Computed values

formula; symmetry; system; theory; remark; result; lab value
Na2HgGeSSe3; Cm, monoclinic; -; r²SCAN; -; atomic volume 25.8 Å³ per atom; -
wurtzite GaP; P63mc; -0.75% biaxial strain in the (11-20) plane; GGA-PBEsol; -; atomic volume 19.9 Å³ per atom; unstrained GaP (F-43m): volume = 20.24 Å³/atom (diffraction)
RbTaOI2Br2; C2, monoclinic; -; HSE06+D3(BJ); -; atomic volume 29.6 Å³ per atom; -
MgSc2GeO6; P-3m1, trigonal; (0001) biaxial strain, ε∥ = +1.6%, ε⊥ = 0; r²SCAN; "doubtful: differences from other cells or methods may come from unequal k-meshes, smearings or other settings; without LO-TO splitting"; top zone-centre optical mode 784 cm-1; -
AuInTe2; R3m, rhombohedral; -; PBEsol+D3(BJ); -; "DOS near EF (about ±0.2 eV) 0.219 states/eV per atom; ⟨vF⟩ 4.706 10⁵ m/s"; -
TiPtAu; P4/nmm; -; r²SCAN; -; ΔEf -0.79 eV atom⁻¹; -
TeSe2; C2, monoclinic; external pressure of 4 GPa; rev-vdW-DF2; -; atomic volume 24.8 Å³ per atom; -
KAlS2; I-4m2, tetragonal; -; r²SCAN; -; electron band mass 0.43 m0; -
cerium dicarbide; I4/mmm, tetragonal; -; GGA-PBEsol; -; lowest zone-centre optic mode frequency (negative when imaginary) 336.6 cm-1; -
ZnAlBO4; I-4, tetragonal; external pressure of 8 GPa; r2SCAN+D3(BJ)-ATM; -; "average high-frequency dielectric constant 2.979; direction-averaged n(0) 1.726; linear birefringence (e-ray index minus o-ray index) -0.005"; -
CaMnF6; R-3, rhombohedral; [0001] axis strained uniaxially by -3%; TM; -; maximum site-projected spin moment 2.668 Bohr magnetons; -
Ba2Ni2In; R-3m; -; GGA-PBEsol; -; atomic volume 32.2 Å³ per atom; -